Simulation summary

HSE03 run on Cd5Pb3Te8 [Cm] finished: calculated minimum vertical band gap = 1.632 eV
HSE06@PBE run on rock-salt lithium chloride [Fm-3m], +0.8% equibiaxial strain in (110) finished: calculated minimum vertical band gap = 7.770 eV [lab value: unstrained LiCl (rock salt, Fm-3m): band gap = 9.4 eV (mostly low-temperature values)]
DFT-PBE run on Li2TaNbO6 [R-3], at 4 GPa finished: calculated minimum vertical band gap = 3.142 eV
mBJ run on Na6S5O [P31m], +1.2% equibiaxial strain in (0001) finished: calculated minimum vertical band gap = 2.229 eV
DFT-HSE06 run on Sc3BN4 [Amm2] finished: calculated minimum vertical band gap = 1.579 eV
DFT-PBE run on tetragonal YOCl [P4/nmm] finished: calculated minimum vertical band gap = 4.985 eV
DFT-PBEsol run on aluminium selenide (Al2Se3) [R-3c], lattice fixed to that of Al2S3 finished: calculated minimum vertical band gap = 1.986 eV [lab value: unstrained Al2Se3 (defect wurtzite, P63mc): band gap = 3.1 eV (300 K)]
HSE06@PBE run on K4ZnP2 [C222_1], +1.5% equibiaxial strain in (001) finished: calculated minimum vertical band gap = 1.752 eV
DFT-PBEsol run on hexagonal diamond silicon [P6_3/mmc] finished: calculated minimum vertical band gap = 0.960 eV [lab value: Si (phase not stated): smallest direct gap = 3.4 eV (4.2 K, at the Γ point)]
PBE0@PBE run on CaSnO2Se [Amm2], at 10 GPa finished: calculated minimum vertical band gap = 2.525 eV
DFT-PBE run on HfTiBr5Cl3 [P1] finished: calculated minimum vertical band gap = 1.746 eV
DFT-r2SCAN run on KFeTe2 [C2/c] finished: calculated minimum vertical band gap = 0.765 eV
GW (G0W0 from LDA) run on Cu4OS [P-43m] finished: calculated minimum vertical band gap = 1.741 eV
DFT-PBE run on Sc5In3N8 [Pmm2], +0.8% strain applied along the [010] axis finished: calculated minimum vertical band gap = 0.985 eV
HSE06@PBE run on β-lithium nitride finished: calculated minimum vertical band gap = 3.334 eV
DFT-PBEsol run on MgTe3 [P-421m], -3% biaxial strain in the (001) plane, other dimensions held finished: calculated minimum vertical band gap = 0.585 eV
DFT-PBEsol run on bismuth scandate (BiScO3) [P3m1] finished: calculated minimum vertical band gap = 1.342 eV
PBE0 run on WMoSe4 [P-6m2], +1.5% equibiaxial strain in (0001) finished: calculated minimum vertical band gap = 2.396 eV [lab value: unstrained WMoSe4 (alloy, P63/mmc): smallest direct gap = 1.56 eV (optical absorption at room temperature)]
DFT-HSE06 run on tetragonal potassium niobium oxide, -2.25% strain applied along the [110] axis finished: calculated minimum vertical band gap = 3.784 eV
GLLB-SC run on ZrGe3O8 [C222] finished: calculated minimum vertical band gap = 4.346 eV
RPBE run on ScBi2GaO6 [R3] finished: calculated minimum vertical band gap = 3.219 eV
vdW-DF-cx run on Pb2TiSnO6 [Pmm2], +0.5% biaxial strain in the (010) plane finished: calculated minimum vertical band gap = 1.664 eV
DFT-HSE06 run on cubic BaZrO3 [Pm-3m], -3% biaxial strain in the (001) plane finished: calculated minimum vertical band gap = 4.866 eV [lab value: unstrained BaZrO3 (cubic perovskite, Pm-3m): smallest direct gap = 4.89 eV (UV-visible transmittance)]
PBEsol+D3(BJ) run on Al4S3Se3 [P2/m], -1.5% strain applied along the [100] axis finished: calculated minimum vertical band gap = 0.547 eV